Calculated properties

According to HSE06, K2AsHF6 [P1] has a calculated Eg of 6.49 eV.
According to HSE06, VZrBa2O6 [I4/mmm] has a calculated Eg of 2.26 eV.
At the HSE06 level, AlAsS4 [P-42c] shows a calculated Eg of 3.08 eV.
At the HSE06 level, CdSrGe [Pnma] shows a calculated Eg of 0.00 eV.
According to r2SCAN+rVV10, CaNaGeBr5 [C2/c] has a calculated Eg of 3.45 eV.
According to r2SCAN+rVV10, C7H10Cl2F6N3O4P3 [P21] has a calculated Eg of 5.86 eV.
At the HSE06 level, C12H8N4S4Zn [C2/c] shows a calculated Eg of 3.76 eV.
At the r²SCAN level, BiPb2RbO4 [C2] shows a calculated Eg of 2.40 eV.
According to HSE06, RhY7Br12 [R-3] has a calculated Eg of 0.49 eV.
According to HSE06, ZnCaSrGe [F-43m] has a calculated Eg of 0.10 eV.
At the HSE06 level, EuPb2S3 [P-3m1] shows a calculated Eg of 1.02 eV.
At the HSE06 level, K6BrF5 [C2/m] shows a calculated Eg of 6.54 eV.
According to HSE06, InSiTe [R-3m] has a calculated Eg of 0.91 eV.
According to r2SCAN+U, IrMnPbO6 [P-31c] has a calculated Eg of 0.12 eV.
Experiment gives Rh3U3Sb4 (I-43d) a band gap of 0 eV (metallic, no gap). According to HSE06, Rh3U3Sb4 [I-43d] has a calculated Eg of 0.00 eV.
According to HSE06, YTlFr2Cl6 [Fm-3m] has a calculated Eg of 5.04 eV.
According to HSE06, RuLiCsCl6 [P312] has a calculated Eg of 1.76 eV.
According to HSE06, Rb2LiPdF6 [I4/mmm] has a calculated Eg of 2.82 eV.
At the HSE06 level, C10H18OS4 [P21] shows a calculated Eg of 4.29 eV.
According to HSE06, PuAgCs2Br6 [Fm-3m] has a calculated Eg of 3.09 eV.
According to r²SCAN, AlRhZr4 [I422] has a calculated Eg of 0.00 eV.
At the HSE06 level, C10H8Cl2CuN2 [P-1] shows a calculated Eg of 3.27 eV.
According to HSE06, AlRhSc2 [F-43m] has a calculated Eg of 0.69 eV.
At the HSE06 level, ThSrNa2F8 [I-4m2] shows a calculated Eg of 9.00 eV.